Computed values

Compound  Symmetry  Case  Functional  Bulk modulus B0 [GPa]  experiment
1T-vanadium diselenide  -  at 0.5 GPa  optB88-vdW  40  VSe2 (1T trigonal, P-3m1): bulk modulus 46.5 GPa (300 K, high-pressure powder x-ray diffraction)
Ru2RhNi2Al5  R-3m  -  SevenNet-l3i5 (machine-learned potential)  202  -
LiCu8  No. 139  -  SevenNet-l3i5 (machine-learned potential)  133  -
LiTiCoSn  No. 216  -  PET-OMat-S (machine-learned potential)  118  -
YTi2Ir2  No. 139  -  PET-OMat-S (machine-learned potential)  144  -
ScCuZnAl  No. 216  -  HSE06  98  -
anti-CdI2-type tantalum hemicarbide  -  -  r2SCAN  272  -
MgZrCu  No. 129  -  PBEsol  72  -
K2Li2HfSe4  C2/m  -  PBEsol  34  -
Sc4Sb2PSe  No. 123  -  r2SCAN  81  -
Co4Ru3Al  No. 8  -  MACE-MPA-0 (machine-learned potential)  223  -
iron mononitride  No. 139  -  PET-OMat-S (machine-learned potential)  216  FeN (P63/mmc): bulk modulus 198 GPa (synchrotron powder XRD in a diamond anvil cell)
InSbSSe2  No. 156  -  rev-vdW-DF2  36  -
Au2AlInO4  R-3m  on the lattice of Au2AlGaO4  r2SCAN  248  -
Mn2SeTe  Cm  -  PET-OMat-S (machine-learned potential)  35  -
KInF3  No. 148  -  SevenNet-l3i5 (machine-learned potential)  30  -
SrGa2As2  No. 194  on the lattice of SrGa2P2  PBEsol  85  -
HfRuSi  No. 62  -  PET-OMat-S (machine-learned potential)  191  -
MnFeGe2  No. 123  on the lattice of MnFeSi2  PET-OMat-S (machine-learned potential)  318  -
copper aluminum disulfide  No. 84  -  PET-MAD-S 1.6 (machine-learned potential)  14  CuAlS2 (I-42d): bulk modulus 99 GPa (300 K, X-ray diffraction under pressure)
Cs2SCl4Br2  No. 139  -  r2SCAN  13  -
Ta8Pb  No. 139  -  PET-OMat-S (machine-learned potential)  162  -
uranium oxysulfide  No. 129  -  PBEsol  141  -
RhAg3Cu4  P2/m  -  SevenNet-0 (machine-learned potential)  121  -